First-principles data

PET-OMAD-S (machine-learned potential) gives tetragonal GeIn2S2Te2 (I-4m2) a volume per atom of 25.8 Å3/atom.
RPBE gives orthorhombic FeCoPtNi (Pmmm) ([010] axis strained uniaxially by -1.5%) a mean density of states in a window of roughly ±0.2 eV centred on EF of 0.669 states/eV per atom, a spin polarisation near the Fermi level of -42.04 % and a max. atomic spin moment ms of 2.889 Bohr magnetons.
GLLB-SC predicts that a sheet of Pb3SO6 has a hole conductivity effective mass (directional harmonic mean) of 1.394 m0.
optB88-vdW predicts that trigonal Ga4TeSeS2 (P3m1) has a volume per atom of 25.3 Å3/atom.
GGA-PBEsol predicts that orthorhombic Li2CoCl4 (Cmmm) has a wavenumber of the lowest-lying optical phonon at the Brillouin zone centre (negative if imaginary) of 88.32 cm⁻¹.
GGA-PBEsol predicts that monoclinic TaTe2 (C2/m) has a mean density of states in a window of roughly ±0.2 eV centred on EF of 0.367 states/eV per atom.
MACE-MPA-0 (machine-learned potential) predicts that cubic Se (Pm-3m) (+1.2% (001) biaxial strain) has a volume per atom of 23.7 Å3/atom. In experiments on unstrained Se (P21/c), the volume is 29.25 Å³/atom (150 K, diffraction).
WC gives cubic Ba2ZrPbO6 (Fm-3m) (+1.5% (111) biaxial strain) a calculated minimum direct energy gap of 2.096 eV.
SevenNet-l3i5 (machine-learned potential) gives ZrHfCN (R3m) a formation energy of -1.40 eV/atom.
r²SCAN gives NaCl-type AlSb a mean density of states in a window of roughly ±0.4 eV centred on EF of 0.486 states/eV per atom and an energy relative to zinc blende of 311.2 meV per atom.
LDA gives ScInAlGaN4 (P2/m) a calculated band gap of 0.72 eV.
GGA-PBE predicts that V5CoSb3 (P63/mcm) has a volume per atom of 15.8 Å3/atom.
PBE+D3(BJ) predicts that trigonal ordered SnS0.5Se1.5 (P-3m1) ([1-100] axis strained uniaxially by -1%) has a volume per atom of 24.7 Å3/atom.
r²SCAN predicts that tetragonal Ba2TiZrO6 (P4/mmm) ([100] axis strained uniaxially by +2%) has a length of lattice vector c of 4.105 Å, a density of 6.076 g/cc, an average nearest-neighbor distance of 2.188 Å, a d_min(Ti–first shell) of 1.994 Å, a maximum distance from Ti to its first-shell neighbors of 2.053 Å and a mean ε_trans of -0.457 %.
GGA-PBE gives GaTaSe4 (P2/m) (remark: doubtful: it includes the strain energy of another functional's geometry) a formation energy of -0.55 eV/atom.
LDA predicts that tetragonal RuCoAl2 (P4/mmm) ([110] axis strained uniaxially by -1%) has a calculated band gap of 0.00 eV.
CHGNet 0.3.0 (machine-learned potential) predicts that cubic PtGe (F-43m) (keeping the SnGe lattice) (remark: without LO-TO splitting) has an ω_max(Γ) of 67 cm⁻¹.
SCAN gives trigonal TaNbGe (P3m1) a formation energy of -0.01 eV/atom.
PBE+D3(BJ) gives InB6N7 (Fmm2) a calculated band gap of 2.95 eV.
mBJ predicts that rhombohedral Li2MnV3O8 (R3m) (at a pressure of 8 GPa) has a net magnetic moment μ of 0.57 μB per atom.
MACE-MPA-0 (machine-learned potential) gives tetragonal TiGeO4 (P-42_1m) a volume per atom of 10.2 Å3/atom.
GGA-PBE predicts that rhombohedral Ti2CN (R-3m) (uniaxial [1-100] strain of +2.4%, laterally clamped) has a mean density of states in a window of roughly ±0.2 eV centred on EF of 0.348 states/eV per atom, a mean carrier speed at the Fermi energy of 5.738 10⁵ m/s, an E_strained − E_unstrained of 8.557 meV per atom and a uniaxial stress (+ tensile, − compressive) of 11.57 GPa.
GGA-PBEsol predicts that a sheet of CdC12 has a lattice constant a of 4.258 Å and an average nearest-neighbor distance of 1.611 Å.
GGA-PBEsol gives tetragonal BaPd2P2 (P4/mmm) (at a pressure of 0.5 GPa) a volume per atom of 19.9 Å3/atom.